{"formula": "palladium tungsten sulfide (PdW18S35)", "sg": "P3m1", "xc": "vdW-DF3-opt2", "formation energy [eV/atom]": -0.86}
{"formula": "barium iridium silicide (Ba2IrSi3)", "sg": "P6/mmm", "xc": "r²SCAN", "formation energy [eV/atom]": -0.58}
{"formula": "iron gallium aluminum selenide (FeGaAlSe4)", "sg": "I-4", "case": "gap: HSE06, wavelength: 589, thickness: 500", "xc": "an independent-particle absorption spectrum (r2SCAN, shifted to HSE06's gap)", "calculated height of the onset of absorption above the band gap [eV]": 0.16, "refractive index at 589 nm": 2.40, "birefringence at 589 nm": 0.018}
{"formula": "K15Ga7Al8O28(NH2)F3", "sg": "P1", "xc": "r²SCAN", "hole self-trapping energy [eV]": 1.23, "depth of the self-trapped hole's level [eV]": 2.55}
{"formula": "MoTeSe", "sg": "Pnnm", "xc": "r²SCAN", "formation energy [eV/atom]": -0.52}
{"formula": "silver zinc aluminum telluride (AgZn2AlTe4)", "sg": "I-42m", "xc": "r²SCAN", "magnetic moment [μB/atom]": 0.00}
{"formula": "Ni3Pt2In2Ga8", "sg": "R-3m", "xc": "r²SCAN", "shear modulus [GPa]": 28, "Young's modulus [GPa]": 78}
{"formula": "orthorhombic GaLaO3", "sg": "Pnma", "experiment": "band gap 4.4 eV (orthorhombic perovskite)", "xc": "HSE06", "calculated least direct gap [eV]": 5.57}
{"formula": "AlGaSiS4", "sg": "I-4", "xc": "r²SCAN", "density [g/cm³]": 2.45, "energy above competing phases [meV/atom]": 167, "cohesive energy [eV/atom]": 4.02}
{"formula": "tin germanide (SnGe2)", "sg": "P-3m1", "xc": "r²SCAN", "shear modulus [GPa]": 38, "Young's modulus [GPa]": 94}
{"formula": "LaAsS", "sg": "P2_1/m", "xc": "r2SCAN+rVV10", "density [g/cm³]": 5.68, "energy above competing phases [meV/atom]": -102, "cohesive energy [eV/atom]": 5.38}
{"formula": "Ti-V-Tc compound TiV2Tc2", "sg": "I4/mmm", "xc": "r²SCAN", "density [g/cm³]": 8.21, "energy above competing phases [meV/atom]": -35, "cohesive energy [eV/atom]": 5.78, "states at Fermi level [per eV per atom]": 0.45}
{"formula": "Tc2Ti15Pb2Ca13O48", "sg": "P1", "xc": "r²SCAN", "remark": "the magnetic order is undecided", "largest atomic moment [μB]": 3.34, "lead of parallel spins over the best other order [meV per magnetic atom]": -25}
{"formula": "calcium rhodium boride (CaRh2B2)", "sg": "Fddd", "experiment": "volume 14.29 Å³/atom (diffraction)", "xc": "r2SCAN+rVV10", "volume [Å³/atom]": 14.3}
{"formula": "Ru6Sr2NaRbAs6", "sg": "P4mm", "xc": "r2SCAN+rVV10", "formation energy [eV/atom]": -0.63}
{"formula": "barium germanide (BaGe2)", "sg": "P4_332", "xc": "r2SCAN, harmonic", "lowest optical phonon at Γ (negative if imaginary) by r2SCAN [cm⁻¹]": 36, "highest phonon at Γ without the LO shift by r2SCAN [cm⁻¹]": 208, "lowest phonon among the waves that double the cell (negative if imaginary) by r2SCAN [cm⁻¹]": 42, "most imaginary phonon (negative, or 0 if there is none) by r2SCAN [cm⁻¹]": 0, "top of the phonon spectrum by r2SCAN [cm⁻¹]": 212, "mean phonon frequency by r2SCAN [cm⁻¹]": 119}
{"formula": "hafnium molybdenum oxide (HfMo2O8)", "sg": "P4/nnc", "xc": "r²SCAN", "bulk modulus [GPa]": 54}
{"formula": "Bi2Ge4O11", "sg": "P42/m", "xc": "r²SCAN", "shear modulus [GPa]": 11, "Young's modulus [GPa]": 30}
{"formula": "Si2O3Cl2", "sg": "I-42d", "xc": "HSE06", "complexity factor of the electrons in HSE06": 1, "electron mass in HSE06, in the lightest direction [mₑ]": 0.51, "electron mass in HSE06, in the heaviest direction [mₑ]": 0.54, "least vertical distance from the electrons' band to the next, near its edge, in HSE06 [eV]": 1.52, "assured complexity factor of the electrons in HSE06": 1, "assured density-of-states mass of the electrons in HSE06 [mₑ]": 0.51}
{"formula": "Fe-Ir compound Fe3Ir", "sg": "Fm-3m", "xc": "r²SCAN", "formation energy [eV/atom]": -0.16}
{"formula": "tantalum niobium silicide (Ta3NbSi2)", "sg": "Cmmm", "xc": "GGA-PBEsol", "shear modulus [GPa]": 116, "Young's modulus [GPa]": 297}
{"formula": "Ga3CuNi2Y6Lu6Ge6", "sg": "Pm", "case": "(1 0 1) surface", "xc": "RPBE", "remark": "on the second side of (101), next to Ga and Lu", "energy of N2's fragments side by side in RPBE [eV]": -3.55}
{"formula": "Mn-Sn-Bi compound Mn3SnBi", "sg": "Pnma", "xc": "r2SCAN+rVV10", "shear modulus [GPa]": 33, "Young's modulus [GPa]": 80}
{"formula": "Mg-Ti-Pt compound MgTiPt2", "sg": "I4/mmm", "xc": "r²SCAN", "volume [Å³/atom]": 15.4}